Simulation summary

WO2 (tungsten dioxide) (space group P21/c) (on the lattice of ZrO2) was studied in r2SCAN meta-GGA, where its average nearest-neighbor distance ⟨d_NN⟩ equals 2.082 Å and its W-site bond length averaged over the 7 nearest neighbours equals 2.156 Å. Within r2SCAN meta-GGA, umangite (Cu3Se2) (-1% biaxial strain in the (001) plane) is found to have a lattice strain perpendicular to the (001) planes of 1.261 %. Within PET-OMat-S (machine-learned potential), Si4Ge3C (space group P-43m) (+3% biaxial strain in the (111) plane, other dimensions held) is found to have a strain energy E_s of 22.03 meV atom⁻¹ and a half-trace of the in-plane stress tensor (compression negative) of 5.989 GPa. Within DFT (PBE), Mg2MnZnO4 (space group P4mm) (remark: not the ground state) is found to have a computed band gap E_g of 0.00 eV. intermetallic Sr5Zn4Al (space group P4/mmm) was studied in DFT (PBEsol) (remark: without LO-TO splitting), where its highest Γ-point phonon frequency equals 195 cm^-1. ZnNiPCl (space group I-4m2) (at 1.5 GPa) was studied in DFT (PBE), where its cell length a equals 4.603 Å, its c-axis length equals 12.65 Å, its crystallographic density D_x equals 4.720 g/cc, its average nearest-neighbor distance ⟨d_NN⟩ equals 2.346 Å, its shortest Zn nearest-neighbour distance equals 2.325 Å and its first-shell Zn bond distance (max.) equals 2.723 Å. B1 lithium chloride was studied in PBE0@PBE, where its computed band gap E_g equals 8.66 eV. In the lab, it shows a band gap of 9.4 eV. Within LAK, ZrPd4Te5Se5 (space group P3m1) is found to have a near-Fermi-level density of states (DOS, window half-width ≈ 0.4 eV) of 0.386 states/eV per atom. Within DFT (PBE), intermetallic TiPd2Ag (space group Fm-3m) (remark: doubtful: it includes the strain energy of another functional's geometry) is found to have a formation energy from the elements of -0.33 eV atom⁻¹. K2ZnZrO4 (space group F-43m) was studied in MACE-MPA-0 (machine-learned potential), where its lowest ω_opt(Γ) (< 0 if imaginary) equals -171.1 cm^-1. Within DFT (PBE), chalcopyrite copper aluminum diselenide (space group I-42d) (+3% biaxial strain in the (001) plane, other dimensions held) is found to have a strain energy E_s of 15.13 meV atom⁻¹ and a half-trace of the in-plane stress tensor (compression negative) of 3.607 GPa. Within MACE-MPA-0 (machine-learned potential), cubic perovskite BaNbO3 (space group Pm-3m) (-2% biaxial strain in the (001) plane) is found to have a strain energy E_s of 12.13 meV atom⁻¹ and a half-trace of the in-plane stress tensor (compression negative) of -7.141 GPa. Within DFT (PBEsol), ErSi2 (erbium disilicide) (space group P6/mmm) (-2% biaxial strain in the (0001) plane) is found to have a highest spin moment of any atom of 2.395 Bohr magnetons and a half-trace of the in-plane stress tensor (compression negative) of -4.717 GPa. lanthanum scandium aluminum oxide (La2ScAlO6) (space group P4/mmm) (on the lattice of Y2ScAlO6) was studied in DFT (PBE), where its average nearest-neighbor distance ⟨d_NN⟩ equals 2.052 Å and its La-site bond length averaged over the 12 nearest neighbours equals 2.741 Å. Within DFT (PBEsol), CdZnSe2 (space group P3m1) is found to have a formation energy from the elements of -0.58 eV atom⁻¹. NbWMo2Se8 (space group P-6m2) (+1.5% uniaxial strain along [1-100], other dimensions held) was studied in rev-vdW-DF2, where its near-Fermi-level density of states (DOS, window half-width ≈ 0.4 eV) equals 0.242 states/eV per atom. Within DFT (PBEsol), ordered Hf0.4Ti0.6N (space group Immm) is found to have a near-Fermi-level density of states (DOS, window half-width ≈ 0.2 eV) of 0.367 states/eV per atom. BaN2 (space group I4/mmm) was studied in r2SCAN meta-GGA, where its lowest ω_opt(Γ) (< 0 if imaginary) equals 220.8 cm^-1. α-quartz silica (+0.75% biaxial strain in the (0001) plane) was studied in non-SCC DFTB (tight binding), where its V/N equals 12.5 Å3/atom. When unstrained SiO2 (P3221) is measured, the volume is 12.58 Å³/atom (298 K, diffraction). intermetallic Ti2Ru3RhAl2 (space group P4/mmm) was studied in r2SCAN meta-GGA, where its near-Fermi-level density of states (DOS, window half-width ≈ 0.2 eV) equals 0.302 states/eV per atom. Within r2SCAN meta-GGA, In2GeSiO7 (space group Cm) (-1.5% biaxial strain in the (100) plane) is found to have a strain energy E_s of 3.799 meV atom⁻¹ and a half-trace of the in-plane stress tensor (compression negative) of -3.282 GPa. Within MACE-MPA-0 (machine-learned potential), Ca2CuBiO4 (space group P4/mmm) is found to have a formation energy from the elements of -1.71 eV atom⁻¹. Within r2SCAN meta-GGA, inverse perovskite Ti3InN (+0.75% uniaxial strain along [110]) is found to have a strain energy E_s of -1.630 meV atom⁻¹ and a stress along the uniaxial loading direction (positive for tension) of -0.222 GPa. Within DFT (PBEsol), TiCoBi (space group F-43m) (on the lattice of ZrCoBi) (remark: without LO-TO splitting) is found to have a highest Γ-point phonon frequency of 199 cm^-1. Within DFT (PBEsol), K2MnF4 (space group I4/mmm) (-0.5% biaxial strain in the (001) plane) is found to have a lattice strain perpendicular to the (001) planes of 0.388 %. A sheet of ZrPtSe2Te2 was studied in DFT-LDA (remark: doubtful: it includes the strain energy of another functional's geometry), where its formation energy from the elements equals -0.65 eV atom⁻¹. AgAuBr2 (space group P3m1) was studied in PBE0@PBE, where its computed smallest direct gap equals 1.967 eV. Within AM05, ordered PbS0.5Se0.5 (space group P4/mmm) is found to have a formation energy from the elements of -0.61 eV atom⁻¹. intermetallic Hf3Cr2Ga6 (space group Pmmn) was studied in DFT (PBE), where its cell length a equals 5.323 Å, its unit-cell parameter b equals 8.725 Å and its c-axis length equals 7.730 Å. Pt2CoNi2Al5 (space group C2/m) (-0.8% uniaxial strain along [010]) was studied in PET-OMat-S (machine-learned potential), where its V/N equals 13.1 Å3/atom. Within DFT (PBE), ordered La5Ge1.5Si1.5 (space group P-62m) is found to have a V/N of 30.2 Å3/atom. Within DFT (PBEsol), HfMo2CN2 (space group P-3m1) (on the lattice of HfNb2CN2) is found to have an average nearest-neighbor distance ⟨d_NN⟩ of 2.215 Å and a Mo-site bond length averaged over the 6 nearest neighbours of 2.225 Å.